Zn2SnGeO6 in R3
functional: r2SCAN
calculated lowest direct bandgap: 1.777 eV

La2CdSnO6 in P4/mmm
functional: MACE-MPA-0 (machine-learned potential)
atomic volume: 14.5 A^3/atom

CsCl-type NiZr
functional: SevenNet-0 (machine-learned potential)
formation energy from the elements: -0.34 eV atom⁻¹
experimental value: NiZr (Cmcm): formation enthalpy -101 kJ/mol (give or take 0.016, by direct synthesis calorimetry)

ordered In0.5Al0.5As in P3m1
functional: PBE
atomic volume: 26.4 A^3/atom